{"formula": "C5H5BO4", "sg": "P21/c", "case": "+1.2% biaxial strain in the (001) plane", "xc": "HSE06+D3(BJ)", "calculated minimum direct band gap [eV]": 3.733, "hole conductivity effective mass (directional harmonic mean) [m_e]": 2.677}
{"formula": "C₁₆H₁₂N₂O₈PtS₄", "sg": "P1̄, no. 2", "case": "at 6 GPa", "xc": "r2SCAN+D3(BJ)", "calculated minimum direct band gap [eV]": 1.303}
{"formula": "W₂SSeTe₂", "sg": "P3m1, no. 156", "xc": "LDA (VWN)", "calculated minimum direct band gap [eV]": 1.059}
{"formula": "GeSi5", "sg": "P-3m1", "case": "+2% uniaxial strain along [0001], other dimensions held", "xc": "r²SCAN", "calculated minimum direct band gap [eV]": 1.421}
{"formula": "CdPb₂SeTe₂", "sg": "I4/mmm, no. 139", "xc": "HISS", "calculated minimum direct band gap [eV]": 1.576}
{"formula": "AgAuCl₆", "sg": "P312, no. 149", "case": "+0.75% biaxial strain in the (0001) plane", "xc": "PBEsol0", "remark": "doubtful", "calculated minimum direct band gap [eV]": 1.900}
{"formula": "TiSiC₂", "sg": "P6₃mc, no. 186", "case": "on the lattice of HfSiC2", "xc": "GW (G0W0@PBEsol)", "calculated minimum direct band gap [eV]": 1.743}
{"formula": "Al₂In₄P₅As", "sg": "P3m1, no. 156", "xc": "HSEsol", "calculated minimum direct band gap [eV]": 1.481}
{"formula": "TiZn₂Se₄", "sg": "I4̄2m, no. 121", "xc": "evGW0@PBEsol", "calculated minimum direct band gap [eV]": 2.992}
{"formula": "Ga₅N₂P₂As", "sg": "Imm2, no. 44", "case": "+2% uniaxial strain along [010]", "xc": "GGA-PBEsol", "calculated minimum direct band gap [eV]": 0.428}
{"formula": "Zn₅Hg₃S₅Se₃", "sg": "P3m1, no. 156", "case": "-0.5% biaxial strain in the (0001) plane", "xc": "HSE", "calculated minimum direct band gap [eV]": 0.684}
{"formula": "Al₃InAs₃P", "sg": "Amm2, no. 38", "case": "+1.5% shear strain between [100] and [001]", "xc": "PBE0", "calculated minimum direct band gap [eV]": 2.525, "median ħω of optical transitions [eV]": 5.794}
{"formula": "Al₂CaPo₄", "sg": "I422, no. 97", "xc": "GGA-PBEsol", "calculated minimum direct band gap [eV]": 0.916}
{"formula": "C4H10N4Te2", "sg": "P-1", "case": "at 4 GPa", "xc": "CAM-B3LYP", "calculated minimum direct band gap [eV]": 5.818}
{"formula": "Pb2H3Br", "sg": "P-3m1", "xc": "HSE", "calculated minimum direct band gap [eV]": 2.360}
{"formula": "Cu₂CsP", "sg": "I4₁/amd, no. 141", "case": "at 0.5 GPa", "xc": "HSE", "calculated minimum direct band gap [eV]": 2.015}
{"formula": "Al₄B₂N₂As₃P", "sg": "P1, no. 1", "case": "at 5 GPa", "xc": "evGW0@r2SCAN", "calculated minimum direct band gap [eV]": 1.006, "median ħω of optical transitions [eV]": 6.078}
{"formula": "silica (SiO₂)", "sg": "P1, no. 1", "xc": "HSE", "calculated minimum direct band gap [eV]": 7.570, "measured": "SiO2 (P42/mnm): optical gap = 8.75 eV (single crystal, 290 K, optical absorption threshold)"}
{"formula": "TaRb₃SeTe₃", "sg": "R3m, no. 160", "xc": "GGA-PBEsol", "calculated minimum direct band gap [eV]": 1.422}
{"formula": "NaP3O8", "sg": "C2/m", "case": "-3% uniaxial strain along [001]", "xc": "QSGW", "calculated minimum direct band gap [eV]": 9.761}
{"formula": "MoNiF₆", "sg": "R3̄, no. 148", "case": "+2.4% uniaxial strain along [0001], other dimensions held", "xc": "HSE", "calculated minimum direct band gap [eV]": 2.351, "largest atomic spin magnetic moment [μB]": 1.810, "energy difference ΔE with respect to the unstrained lattice [meV atom⁻¹]": 2.002, "uniaxial stress (tension positive) [GPa]": 1.992}
{"formula": "C₄I₄S₃", "sg": "P1̄, no. 2", "xc": "rVV10", "calculated minimum direct band gap [eV]": 0.803}
{"formula": "HP1-SiS2", "sg": "P21/c", "xc": "HSE06+D3", "calculated minimum direct band gap [eV]": 4.527, "hole conductivity effective mass (directional harmonic mean) [m_e]": 1.564}
{"formula": "CTe2", "sg": "R-3m", "xc": "HSE06+D3", "calculated minimum direct band gap [eV]": 1.986, "hole conductivity effective mass (directional harmonic mean) [m_e]": 0.537, "C11 [GPa]": 4.55, "C12 [GPa]": 4.63, "C13 [GPa]": 0.00, "C33 [GPa]": 9.36}
{"formula": "double perovskite tricalcium tungstate", "case": "at 4.5 GPa", "xc": "HSE", "calculated minimum direct band gap [eV]": 4.978}
{"formula": "Na2SnBrI3", "sg": "I4mm", "case": "at 6 GPa", "xc": "r2SCANh", "calculated minimum direct band gap [eV]": 0.777}
{"formula": "PbClI", "sg": "Pnma, no. 62", "xc": "GW (G0W0@PBE)", "calculated minimum direct band gap [eV]": 3.565}
{"formula": "HfAl₂MgO₆", "sg": "R3, no. 146", "xc": "GGA-PBEsol", "calculated minimum direct band gap [eV]": 5.181}
{"formula": "K2NiF4-type strontium orthostannate", "sg": "I4/mmm, no. 139", "case": "-3% uniaxial strain along [110], other dimensions held", "xc": "DFT-LDA", "calculated minimum direct band gap [eV]": 3.248, "measured": "unstrained Sr2SnO4 (Cmce): optical gap = 4.6 eV (roughly, at an unstated temperature, by optical absorption)"}
{"formula": "CdI2-type hafnium disulfide", "xc": "HSE", "calculated minimum direct band gap [eV]": 2.772}
{"formula": "LiTePSe", "sg": "R3m, no. 160", "xc": "PBEsol+D3(BJ)", "calculated minimum direct band gap [eV]": 0.219}
{"formula": "In₂CdCu₂Se₅", "sg": "Cm, no. 8", "case": "+1.6% biaxial strain in the (001) plane", "xc": "HSE", "calculated minimum direct band gap [eV]": 0.627, "energy difference ΔE with respect to the unstrained lattice [meV atom⁻¹]": 2.684, "average in-plane stress (tensile positive) [GPa]": 1.036}